DFT results

formula & space group & system & functional & volume per atom [Å^3/atom] & experiment \\
\hline
Cr2Mn & Cmcm, no. 63 & -0.8% (010) biaxial strain & DFT-HSE06 & 10.8 & - \\
Cd3N & P-6m2, no. 187 & - & r²SCAN-L & 18.4 & - \\
CdY2Ag & P4/mmm, no. 123 & - & DFT-HSE06 & 25.3 & - \\
RbAuO2 & Cmcm & - & WC & 21.8 & volume 20.89 Å³/atom (diffraction) \\
SnGe2 & P-3m1, no. 164 & - & r²SCAN+SOC & 26.8 & - \\
YScAu2Ge2 & P3m1, no. 156 & -0.8% (0001) biaxial strain & DFT-HSE06 & 19.5 & - \\
Hf2IrNi3 & R-3m, no. 166 & - & AM05 & 14.0 & - \\
rhombohedral Al4C3 & R-3m & -4.5% uniaxial strain along [1-100] & DFT-PBEsol & 11.2 & unstrained Al4C3 (R-3m): volume 11.42 Å³/atom (diffraction) \\